Simulation summary

SevenNet-0 (machine-learned potential) run on ordered Cd₀.₅Hg₀.₅Se in P4̄m2, no. 115, 1 GPa finished: volume = 29.8 Å³ per atom
PET-MAD-S 1.6+D3(BJ) (machine-learned potential) run on In₅AlAs₆ in P3m1, no. 156, biaxial ε∥ = -2.25%, (0001) plane finished: volume = 26.2 Å³ per atom
MACE-MPA-0 (machine-learned potential) run on BST50 (BaSrTi₂O₆) in Fm3̄m, no. 225, biaxial ε∥ = +1%, (001) plane finished: volume = 12.9 Å³ per atom
PBE run on AuCuSn₈ in C222, no. 21, biaxial ε∥ = -2.4%, (100) plane finished: volume = 24.7 Å³ per atom
LDA run on wurtzite cadmium telluride finished: volume = 32.5 Å³ per atom; vs expt.: CdTe (F-43m): volume = 34.01 Å³/atom (diffraction)
PET-OMAD-S (machine-learned potential) run on ZnSnCSe in I212121, +0.75% uniaxial strain along [010] finished: volume = 19.2 Å³ per atom
LDA run on Sn₅Bi₃ in R3m, no. 160 finished: volume = 29.5 Å³ per atom
PBEsol run on MgCNi₃ in Pm3̄m, no. 221, 6 GPa finished: volume = 10.4 Å³ per atom
SevenNet-l3i5 (machine-learned potential) run on In2GaSb3 in P-3m1 finished: volume = 27.6 Å³ per atom
rev-vdW-DF2 run on AlBN2 in Pmma finished: volume = 11.7 Å³ per atom
MACE-MPA-0+D3(BJ) (machine-learned potential) run on Ba₂ZrTiO₆ in Fm3̄m, no. 225 finished: volume = 14.0 Å³ per atom
PBE run on ordered Si₀.₂₅Ge₀.₇₅O₂ in Pmmm, no. 47 finished: volume = 9.2 Å³ per atom
PBEsol run on Ru₃Ir in Pmm2, no. 25 finished: volume = 13.5 Å³ per atom
PBEsol run on ZrTiSiGe in Pm, no. 6, uniaxially strained by -0.8% along [010] finished: volume = 16.4 Å³ per atom
AM05 run on CuCoNi₂ in F4̄3m, no. 216 finished: volume = 10.6 Å³ per atom
SevenNet-0 (machine-learned potential) run on MnPtCuNi₅ in Pmmm, no. 47 finished: volume = 11.8 Å³ per atom